According to r²SCAN+D3(BJ), orthorhombic silicon diphosphide [No. 55] (shear strain of +3% between the [010] and [001] directions) has a calculated energy band gap of 1.4 eV. As measured, unstrained SiP2 (Pbam) has an optical gap of 1.89 eV (300 K, optical absorption).

According to MACE-MPA-0 (machine-learned potential), gamma-tin nitride has a Vickers hardness (empirical model) of 11.88 GPa, a polycrystalline P-wave velocity of 6.028 km/s, a transverse wave speed c_T in a polycrystalline solid of 3.268 km/s and a Debye temperature Θ_D from the average sound velocity of 458.5 K. Experimentally, it has a nanoindentation hardness of 13 GPa (polycrystal, load 0.003 N, nanoindentation).

According to DFT (PBEsol), CuAu-ordered AlGaN₂ has a wavenumber of the lowest-lying optical phonon at the Brillouin zone centre (negative if imaginary) of 251.6 cm-1.

At the revPBE level, Ba₃NbTi₂O₉ [No. 123] (remark: doubtful) shows a density of states within about 0.4 eV of the Fermi energy of 0.189 states/eV per atom.

According to PBE+D3(BJ), BaMg₂Bi₂ [No. 164] ((0001)-plane biaxial strain: +3%) has a calculated lowest direct band-gap energy E_dir of 0.371 eV.

According to GLLB-SC, cesium sodium yttrium chloride [No. 225] (remark: doubtful) has a hole eff. mass (directional harmonic avg.) of 2.127 m₀.

At the DFT (PBE) level, wurtzite GaP [P63mc] (remark: doubtful: it includes the strain energy of another functional's geometry) shows an E − E_ZB of 10.80 meV per atom.

According to r2SCAN meta-GGA, vanadium dioxide(R) has an electron spin polarization in an energy window around E_F of 100 % and a highest spin magnetic moment among all atomic sites of 1.109 μ_B.

At the rigid-ion Morse (force field) level, MgZn₂O₃ [No. 8] (uniaxially strained by +0.8% along [100]) shows an elastic strain energy of 0.222 meV per atom and a uniaxial stress σ (positive in tension) of 0.753 GPa.

At the DFT (PBEsol) level, Mg₂Zn₃O₅ [No. 44] ((001)-plane biaxial strain: -0.5%) shows an average volume per atom of 12 A^3/atom.

According to DFT (PBE), Ti₂SiO₆ [No. 5] (uniaxially strained by -3% along [001]) (remark: doubtful) has an effective mass of electrons of 1.80 m₀.

At the DFT (PBE) level, NbTiN2Br2 [P-6m2] shows a density of states within about 0.2 eV of the Fermi energy of 0.406 states/eV per atom.

According to DFT (PBEsol), a 2D sheet of WMoSe₄ (+2% equibiaxial in-plane strain) (remark: without LO-TO splitting) has a top zone-centre optical mode of 337 cm-1.

At the DFT (PBEsol) level, Zr₃TiO₈ [No. 115] (at a pressure of 10 GPa) shows a volume strain ε_V of -4.661 %.

At the DFT (PBEsol) level, InGaN₂ [No. 160] (uniaxially strained by +1% along [0001]) shows an elastic strain energy of 1.073 meV per atom and a uniaxial stress σ (positive in tension) of 2.756 GPa.

According to MACE-MPA-0+D3(BJ) (machine-learned potential), antiperovskite Ca₃SnO [No. 221] ((001)-plane biaxial strain: +1.5%) (remark: without LO-TO splitting) has a top zone-centre optical mode of 304 cm-1.